Compound & Symmetry & experimental value & Theory & Volume [Å³ per atom] \\
\hline
Ti2Tc & P4/mmm & - & DFT-r2SCAN & 15.7 \\
FeCO₃ (iron(II) carbonate) & C2/c, monoclinic & FeCO3 (R-3c): volume 9.76 Å³/atom (diffraction) & r2SCAN+U & 9.8 \\
MnSO₄ (manganese sulphate) & Fdd2, orthorhombic & MnSO4 (Cmcm): volume 12.09 Å³/atom (diffraction) & r2SCAN+U & 13.2 \\
Ti2TaMnOs4 & I4/mmm & - & DFT-r2SCAN & 14.7 \\
Si2CO6 & R-3m & - & DFT-r2SCAN & 11.6 \\
Cs₃SrCa₂Bi₃ & Pmmn, orthorhombic & - & DFT-PBE & 48.1 \\
Be₄AlPS₄ & Imm2, orthorhombic & - & DFT-PBE & 15.8 \\
Cr₃F₇ & C2/m, monoclinic & - & r2SCAN+U & 13.6 \\
GeS₂ (germanium disulphide) & I4̄2d, tetragonal & volume 22.88 Å³/atom (diffraction) & DFT-PBE & 25.6 \\
Ba₃MnFe₂O₉ & P6̄m2, hexagonal & - & DFT-r2SCAN & 12.6 \\
U₂O₅ (uranium(V) oxide) & P6₃/mmc, hexagonal & U2O5 (Pnma): volume 16.04 Å³/atom (diffraction) & DFT-r2SCAN & 12.0 \\
KRuO₃ & R3̄, rhombohedral & - & DFT-r2SCAN & 14.5 \\
Rb5NaSe3 & Amm2 & - & r2SCAN+rVV10 & 34.8 \\
rutile MnF2 & P42/mnm & volume 13.11 Å³/atom (diffraction) & r2SCAN+rVV10 & 12.9 \\
BiAs₂Te₃I₃ & P31m, trigonal & - & r2SCAN+rVV10 & 34.6 \\
CaFe₃O₆ & R3̄, rhombohedral & - & r2SCAN+U & 10.7 \\
LiMnNiGe & F4̄3m, cubic & - & DFT-r2SCAN & 12.3 \\
Rh2O3(II)-type gallia & - & Ga2O3 (C2/m): volume 10.44 Å³/atom (273 K, diffraction) & DFT-r2SCAN & 9.4 \\
TlInS2-II & R-3m & volume 23.39 Å³/atom (diffraction) & r2SCAN+rVV10 & 23.8 \\
KIF₄ (potassium tetrafluoroiodate(III)) & P2/c, monoclinic & - & PBE0 & 20.9 \\
alpha-manganese monotelluride & P6₃/mmc, hexagonal & volume 25.20 Å³/atom (diffraction) & DFT-HSE06 & 25.0 \\
Zn₄TlAs₃ & Amm2, orthorhombic & - & r2SCAN+rVV10 & 21.8 \\
RaBaHf2O6 & P4/mmm & - & DFT-HSE06 & 14.8 \\
LiFeSnO₄ & Pmc2₁, orthorhombic & - & r2SCAN+U & 11.0 \\